Task: estimate the HSE06@PBE result for trigonal ordered Ga0.5Al0.5N (space group P3m1) (+1.5% biaxial strain parallel to (10-10), zero out-of-plane strain).
Answer: calculated smallest direct gap 3.618 eV

Q: What does PBE+D3 give for tetragonal Al3As2Sb (space group I-4m2)?
A: The volume is 25.3 Å³/atom.

Q: What does PBE+SOC give for hexagonal ZrVN2 (space group P-6m2) (remark: doubtful)?
A: The mean Fermi velocity is 3.052 10⁵ m/s.

Task: estimate the PBE+U result for rhombohedral EuZn3Al7 (space group R-3c).
Answer: volume 18.4 Å³/atom

Q: What does SCAN give for LaZnSbO (space group P4/nmm)?
A: The volume is 21.1 Å³/atom.

Task: estimate the rev-vdW-DF2 result for Mo2S3Se (space group P3m1) (+1% uniaxial strain along [1-100]).
Answer: calculated smallest direct gap 1.283 eV

Task: estimate the PBEsol result for BeO (space group P42/mnm) (+2% biaxial strain in the (001) plane).
Answer: static dielectric constant 7.2
Experimentally, unstrained BeO (P63mc) has a static permittivity of 6.7 (at 1 GHz).

Q: What does PBE give for SrAuBi (space group P63/mmc) (-0.5% biaxial strain in the (10-10) plane)?
A: The lattice constant c is 8.854 Å, the density is 8.926 g/cm³, the mean distance to the nearest neighbour is 3.076 Å, the shortest distance from Bi to its first shell of neighbours is 2.824 Å, the longest distance from Bi to its first shell of neighbours is 2.828 Å and the strain normal to the (10-10) plane is 0.345 %.
Measurements on unstrained SrAuBi (P63/mmc) find a = 4.795, c = 8.677 Å (diffraction).

Task: estimate the LDA result for tetragonal MoB (molybdenum monoboride) (space group I4_1/amd) (-2.4% (110) biaxial strain).
Answer: strain normal to the (110) plane 1.371 %

Q: What does r²SCAN give for orthorhombic NbMnB (space group Fmmm)?
A: The density of states within about 0.2 eV of the Fermi level is 0.668 states/eV per atom, the spin polarisation near the Fermi level is 7.54 % and the largest spin moment on one atom is 2.348 μB.

Task: estimate the WC result for cubic Li2LaSn (space group Fm-3m).
Answer: density of states within about 0.2 eV of the Fermi level 0.367 states/eV per atom and mean Fermi velocity 6.160 10⁵ m/s

Task: estimate the PBE result for monoclinic Pd3PtGe2Si2 (space group Pm).
Answer: volume 15.9 Å³/atom

Q: What does PBE give for orthorhombic ordered Ba0.5Ca0.5ZrO3 (space group Cmmm)?
A: The volume is 14.4 Å³/atom.

Task: estimate the PBE result for rhombohedral PdCoSe2 (space group R-3m).
Answer: calculated band gap 0.00 eV

Task: estimate the PW91 result for cubic W (tungsten) (space group Im-3m).
Answer: density of states within about 0.2 eV of the Fermi level 0.466 states/eV per atom, mean Fermi velocity 7.967 10⁵ m/s, shear modulus (Hill average) 143.1 GPa, Young's modulus (Hill average) 370.7 GPa, elastic constant C11 505.3 GPa and elastic constant C12 200.5 GPa
In experiments on it, the shear modulus is 150 GPa, the Young's modulus is 411 GPa (bcc), the C11 is 523 GPa (single crystal, 293 K) and the C12 is 205.8 GPa (single crystal, 293 K, ultrasonic).

Q: What does PBE give for cubic aluminum arsenide (-3% biaxial strain parallel to (001), zero out-of-plane strain)?
A: The lowest optical phonon at the zone centre (negative if imaginary) is 369.0 cm⁻¹ and the mean electronic relative permittivity is 9.208.
In experiments on unstrained AlAs (zincblende, F-43m), the electronic permittivity is 8.16.

Task: estimate the LDA result for rhombohedral SnCSi6 (space group R3m).
Answer: volume 18.1 Å³/atom

Q: What does r2SCAN+D3(BJ) give for trigonal GeSSe (space group P3m1)?
A: The lowest optical phonon at the zone centre (negative if imaginary) is 151.7 cm⁻¹.

Task: estimate the PBE result for trigonal SnC (tin carbide) (space group P3m1).
Answer: calculated smallest direct gap 0.680 eV

Q: What does PBE+U give for tetragonal Hg2TiMnO6 (space group P4/mmm)?
A: The magnetic moment is 0.32 μB/atom.

Task: estimate the PBE result for trigonal Lu2ScTl9 (space group P-3m1).
Answer: density 11.65 g/cm³, mean distance to the nearest neighbour 3.328 Å, lattice constant a 6.685 Å, lattice constant c 8.226 Å and mean distance from the Tl site to its 12 nearest neighbours 3.348 Å

Q: What does WC give for tetragonal TiHfCN (space group P4/mmm) (+2.25% biaxial strain parallel to (001), zero out-of-plane strain)?
A: The density of states within about 0.2 eV of the Fermi level is 0.299 states/eV per atom, the mean Fermi velocity is 6.615 10⁵ m/s, the energy relative to the unstrained cell is 22.58 meV/atom and the mean in-plane stress, positive in tension is 14.38 GPa.

Task: estimate the PET-MAD-S 1.6 (machine-learned potential) result for W3MoSe12 (space group P4mm) (remark: doubtful: it relaxed to a cell whose proportions differ from the given one's by over 8%; without LO-TO splitting).
Answer: highest zone-center phonon 348 cm-1

Task: estimate the PBE result for tetragonal LuMn4Al8 (space group I4/mmm).
Answer: density of states within about 0.4 eV of the Fermi level 0.642 states/eV per atom